PrFe2Ge2 (I4/mmm): theory against experiment

Lattice constant a. Calculations give 4.032 Å with DFT (PBEsol). Experiment gives 4.069 Å (diffraction) and 4.055 Å (diffraction).

Lattice constant c. Calculations give 9.757 Å with DFT (PBEsol). Measurements give 10.524 Å (ThCr2Si2 type, powder, X-ray diffraction), 10.54 Å (diffraction) and 10.475 Å (diffraction).

Volume. Calculations give 17.79 Å³/atom with DFT (r2SCAN) and 15.86 Å³/atom with DFT (PBEsol). Experiment gives 17.33 Å³/atom (diffraction).